- NiCu (I41/amd), on the lattice of AuCu: r2SCAN+rVV10 density of states within about 0.2 eV of the Fermi level 1.039 states/eV per atom, mean Fermi velocity 2.619 10⁵ m/s, spin polarisation near the Fermi level -66.51 %, largest spin moment on one atom 0.765 μB
- MgSc2N (P63/mmc): DFT-PBEsol density of states within about 0.2 eV of the Fermi level 0.970 states/eV per atom, elastic constant C11 166.9 GPa, elastic constant C12 64.55 GPa, elastic constant C13 25.07 GPa, elastic constant C33 150.7 GPa, elastic constant C44 -2.76 GPa
- Ge3Si2C (I-4m2), -0.5% biaxial strain in the (001) plane: PBEsol+D3(BJ) density of states within about 0.2 eV of the Fermi level 0.049 states/eV per atom
- Nb6VZn (I4/mmm): HSEsol density of states within about 0.2 eV of the Fermi level 0.929 states/eV per atom
- Hf2CAl (R3m): vdW-DF3-opt1 density of states within about 0.2 eV of the Fermi level 0.300 states/eV per atom, mean Fermi velocity 5.210 10⁵ m/s
- La2OCl (R-3m): DFT (r2SCAN) density of states within about 0.2 eV of the Fermi level 0.657 states/eV per atom, mean Fermi velocity 4.093 10⁵ m/s, Drude plasma energy (mean over directions) 4.407 eV, Drude plasma energy (in the basal plane) 4.517 eV, Drude plasma energy (along c) 4.179 eV, resistivity times mean free path, ρλ (mean over directions) 12.88 10⁻¹⁶ Ω m²
- Ta2NbB6 (P6/mmm): WC density of states within about 0.2 eV of the Fermi level 0.320 states/eV per atom
- MnIrCoGe (F-43m): WC density of states within about 0.2 eV of the Fermi level 0.275 states/eV per atom, mean Fermi velocity 5.580 10⁵ m/s, spin polarisation near the Fermi level 97.79 %, largest spin moment on one atom 3.259 μB
- CaAgCu (P4/nmm), on the lattice of CaMgCu: TM density of states within about 0.2 eV of the Fermi level 0.484 states/eV per atom
- PdNi2Ga (P4/mmm), +1.6% biaxial strain in the (110) plane: WC density of states within about 0.2 eV of the Fermi level 0.946 states/eV per atom, mean Fermi velocity 2.448 10⁵ m/s, spin polarisation near the Fermi level -43.97 %, largest spin moment on one atom 0.343 μB
- SnGeAs2 (I-42d), on the lattice of ZnGeAs2: HISS density of states within about 0.2 eV of the Fermi level 0.669 states/eV per atom
- Zr5Zn (P4/mmm): hybrid DFT (HSE06) density of states within about 0.2 eV of the Fermi level 0.997 states/eV per atom
- full-Heusler TiCo2Ge, +2% biaxial strain in the (110) plane, other dimensions held: vdW-DF-cx density of states within about 0.2 eV of the Fermi level 0.626 states/eV per atom, mean Fermi velocity 2.034 10⁵ m/s, spin polarisation near the Fermi level -7.60 %, largest spin moment on one atom 0.901 μB
- Zr2P2S (I4/mmm): DFT (r2SCAN) density of states within about 0.2 eV of the Fermi level 0.173 states/eV per atom
- RhAl (rhodium aluminide) (P4/mmm): AM05 density of states within about 0.2 eV of the Fermi level 0.289 states/eV per atom, mean Fermi velocity 5.167 10⁵ m/s, Drude plasma energy (mean over directions) 4.945 eV, Drude plasma energy (in the basal plane) 4.923 eV, Drude plasma energy (along c) 4.987 eV, resistivity times mean free path, ρλ (mean over directions) 16.75 10⁻¹⁶ Ω m²
- Ti2VRh (P4/mmm): DFT (r2SCAN) density of states within about 0.2 eV of the Fermi level 0.940 states/eV per atom, mean Fermi velocity 3.458 10⁵ m/s
- Ti2Si (P-62m): optB86b-vdW density of states within about 0.2 eV of the Fermi level 0.602 states/eV per atom
- Fe3Cu3Sb2As (P-6): PBEsol+SOC (remark: not the ground state) density of states within about 0.2 eV of the Fermi level 0.725 states/eV per atom, largest spin moment on one atom 2.606 μB, largest orbital moment on one atom, in size 0.090 μB
- Nb2N (R-3m): DFT (r2SCAN) density of states within about 0.2 eV of the Fermi level 0.668 states/eV per atom, mean Fermi velocity 4.161 10⁵ m/s, Drude plasma energy (mean over directions) 5.178 eV, Drude plasma energy (in the basal plane) 4.908 eV, Drude plasma energy (along c) 5.679 eV, resistivity times mean free path, ρλ (mean over directions) 9.066 10⁻¹⁶ Ω m²
- TaRuNiCu (Pmmm), -1.6% biaxial strain in the (001) plane: DFT (LDA) density of states within about 0.2 eV of the Fermi level 0.180 states/eV per atom, mean Fermi velocity 4.317 10⁵ m/s, energy relative to the unstrained cell 9.897 meV/atom, mean in-plane stress, positive in tension -7.927 GPa
- TaAuNi2 (I4/mmm), on the lattice of TaRhNi2: DFT-PBEsol density of states within about 0.2 eV of the Fermi level 0.732 states/eV per atom, mean Fermi velocity 2.689 10⁵ m/s, largest spin moment on one atom 0.000 μB
- BaCuAl6 (P4/mmm): BLYP density of states within about 0.2 eV of the Fermi level 0.285 states/eV per atom
- LaCoIrGe2 (I-4m2): WC density of states within about 0.2 eV of the Fermi level 0.535 states/eV per atom
- MgScCu2 (Fm-3m): OFR2 density of states within about 0.2 eV of the Fermi level 0.642 states/eV per atom, mean Fermi velocity 5.222 10⁵ m/s
- C15b MgSnCu4: DFT-PBEsol density of states within about 0.2 eV of the Fermi level 0.149 states/eV per atom, Drude plasma energy (mean over directions) 4.336 eV, resistivity times mean free path, ρλ (mean over directions) 22.03 10⁻¹⁶ Ω m²
- ScZrRuCu (F-43m), on the lattice of ScZrRuIr: revTPSS density of states within about 0.2 eV of the Fermi level 0.659 states/eV per atom
- VMoS4 (Amm2): HSE06+D3(BJ) density of states within about 0.2 eV of the Fermi level 0.295 states/eV per atom
- Ba2Au (P-3m1): r2SCAN+SOC density of states within about 0.2 eV of the Fermi level 0.829 states/eV per atom, mean Fermi velocity 4.008 10⁵ m/s
- Cu2Au2Ag (C2/c): HSE03 density of states within about 0.2 eV of the Fermi level 0.230 states/eV per atom
- L10 NiFe, +3% uniaxial strain along [100]: r2SCAN+SOC density of states within about 0.2 eV of the Fermi level 0.678 states/eV per atom, largest spin moment on one atom 2.949 μB, largest orbital moment on one atom, in size 0.048 μB [experiment: unstrained NiFe (alloy, Fm-3m): ordered moment 2.6 μB (for Fe, neutron diffuse scattering)]
- K5InO2S (P4/mmm): WC density of states within about 0.2 eV of the Fermi level 0.284 states/eV per atom
- Ba2PdCu (R3m): DFT (LDA) density of states within about 0.2 eV of the Fermi level 0.898 states/eV per atom, mean Fermi velocity 3.241 10⁵ m/s